Simulation summary

- tetragonal Mo2Si (space group I4/mmm, #139): r²SCAN volume 14 Å3/atom
- monoclinic HgPbZn3S3Te2 (space group Cm, #8): GGA-PBEsol volume 26 Å3/atom
- monoclinic Ca2Ge3 (space group C2/m, #12): GGA-PBEsol volume 24 Å3/atom
- cubic HgTe (space group F-43m, #216): GGA-PBEsol volume 35 Å3/atom [lab value: volume 34.01 Å³/atom (diffraction)]